Calculated properties

* ordered AlP0.5As0.5 (P-4m2), +3% [001]/[110] shear strain: DFT (PBE) lowest optical phonon at the zone centre (negative if imaginary) 87.22 cm⁻¹, mean electronic relative permittivity 8.851
* MoSeTe (P63mc), at 4 GPa: rev-vdW-DF2 volume 21.2 Å³/atom
* Nb6AlSb (Pm-3): DFT (PBEsol) density 8.381 g/cm³, mean distance to the nearest neighbour 2.633 Å, lattice constant a 5.191 Å, mean distance from the Sb site to its 12 nearest neighbours 2.914 Å
* GaLiTe2, 2D form, cell parameters taken from InGaTe2: DFT (PBEsol) (remark: doubtful) mean distance to the nearest neighbour 2.705 Å, mean distance from the Li site to its 4 nearest neighbours 2.718 Å
* Hf4ZnSi (I422), +1% uniaxial strain along [110]: PET-OMAD-S (machine-learned potential) volume 18.6 Å³/atom
* wurtzite AsGa (P63mc), uniaxial strain ∥ [0001]: +1.5%, transverse dimensions constant: MACE-MPA-0+D3(BJ) (machine-learned potential) energy relative to the unstrained cell 2.497 meV/atom, uniaxial stress, positive in tension 2.272 GPa
* wurtzite AlN (P63mc), uniaxial strain ε = +0.8% along [0001]: DFT (PBE) lattice constant a 3.131 Å, lattice constant c 5.068 Å, density 3.163 g/cm³, mean distance to the nearest neighbour 1.908 Å, shortest distance from N to its first shell of neighbours 1.908 Å, longest distance from N to its first shell of neighbours 1.925 Å [measured: unstrained AlN (wurtzite, P63mc): a = 3.11, c = 4.98 Å, density 3.3 g/cm³ (298 K)]
* C3GeSn4 (P3m1): rev-vdW-DF2 density 6.374 g/cm³, mean distance to the nearest neighbour 2.258 Å, lattice constant a 3.713 Å, lattice constant c 12.73 Å, mean distance from the Sn site to its first shell of neighbours 2.241 Å
* C6HfSi5 (P3m1): PBE+rVV10L hole mass (harmonic mean over directions) 0.807 m_e
* Nb3Co20C6 (Fm-3m): DFT (PBE) lattice constant a 10.45 Å
* S2W (P63/mmc), uniaxial strain ε = +3% along [11-20]: GFN1-xTB (tight binding) volume 17.4 Å³/atom [measured: unstrained S2W (P63/mmc): volume 17.68 Å³/atom (diffraction)]
* Co2Fe2Ni3 (I4mm): DFT (PBE) lattice constant a 2.496 Å, lattice constant c 24.95 Å, density 8.668 g/cm³, mean distance to the nearest neighbour 2.489 Å
* Co6FePt (P4/mmm), (110) in-plane biaxial strain of -0.75%: revPBE magnetic moment 1.59 μB/atom
* CoCuMg14O16 (P4/mmm), (001) biaxial strain, ε∥ = -4.5%, ε⊥ = 0: DFT (PBEsol) energy relative to the unstrained cell 55.28 meV/atom, mean in-plane stress, positive in tension -23.44 GPa
* FeLaSi (P4/nmm): DFT (r2SCAN) density of states within about 0.2 eV of the Fermi level 0.907 states/eV per atom
* Cd5MgS5Se (P3m1): LAK electron effective mass 0.20 m_e